Calculated properties

At the PET-MAD-S 1.6 (machine-learned potential) level, 10H-SiC (space group P3m1) (at 10 GPa) shows a volume of 9.9 Å³ per atom. Experimentally, SiC (P3m1) at ambient pressure has a volume of 10.34 Å³/atom (diffraction).

At the rigid-ion Morse (force field) level, ordered Mg0.75Zn0.25O (space group Cmmm) (+0.5% uniaxial strain along [100]) shows a volume of 9.4 Å³ per atom.